DFT results

vdW-DF-cx run on RuCoIr2Si8 (P2/m) finished: density of states within about 0.4 eV of the Fermi level = 0.436 states/eV per atom
GW (G0W0 from PBE) run on GaAlO3 (R3m) finished: calculated band gap = 5.05 eV [measured: GaAlO3 (alloy, R-3c): band gap = 6.45 eV (film, XPS energy-loss onset)]
DFT-PBE run on Al2B2N3Sb (Amm2) finished: volume = 14.5 Å³/atom
DFT (r2SCAN) run on Au4N3Br2Cl (C2), uniaxial strain ∥ [100]: -3% finished: longest distance from N to its first shell of neighbours = 2.080 Å, mean transverse strain = 1.031 %
DFT-PBE run on B2 LaMg (Pm-3m) finished: bulk modulus = 35 GPa
MACE-MPA-0 (machine-learned potential) run on NiPbS2 (P-3m1) (remark: doubtful: it relaxed to a cell whose proportions differ from the given one's by over 8%) finished: formation energy = -0.25 eV/atom
DFT (r2SCAN) run on WS2, 2D form, +2% in-plane uniaxial strain perpendicular to the shortest lattice vector, other dimensions fixed finished: electron affinity = 4.21 eV
DFT-PBEsol run on LaYAl2O6 (I-42m), under biaxial strain of +1.6% in the (001) plane finished: energy relative to the unstrained cell = 5.277 meV/atom, mean in-plane stress, positive in tension = 5.200 GPa